First-principles data

antimony(III) oxide (Sb2O3) (No. 114)
functional: HSE06
calculated smallest direct gap: 3.480 eV
observed: Sb2O3 (Pccn): optical gap = 3.32 eV (taking the transition as direct, at an unstated temperature, by diffuse reflectance, on a powder)

ordered WS1.75Se0.25 (No. 8)
functional: HISS
calculated smallest direct gap: 2.083 eV

ScSnIO6 (No. 149)
functional: HISS
calculated smallest direct gap: 3.386 eV
hole mass (harmonic mean over directions): 0.562 m_e
shear modulus (Hill average): 27.36 GPa
Young's modulus (Hill average): 75.20 GPa
elastic constant C11: 187.2 GPa
elastic constant C12: 140.5 GPa

silver bismuth tungstate (AgBiW2O8) (No. 82)
functional: DD-r2SCANH+SOC
calculated smallest direct gap: 3.886 eV

Al4NAs2Sb (No. 121), under 0.5 GPa pressure
functional: r2SCAN0
calculated smallest direct gap: 2.562 eV

MgZn5S3Se3 (P3m1), on the lattice of CdZn5S3Se3
functional: HSE06
calculated smallest direct gap: 2.534 eV

SrZnS2O8 (P-3m1)
functional: PBEsol+D3(BJ)
calculated smallest direct gap: 4.865 eV

BeMgSn2As4 (No. 121)
functional: SCAN
calculated smallest direct gap: 0.386 eV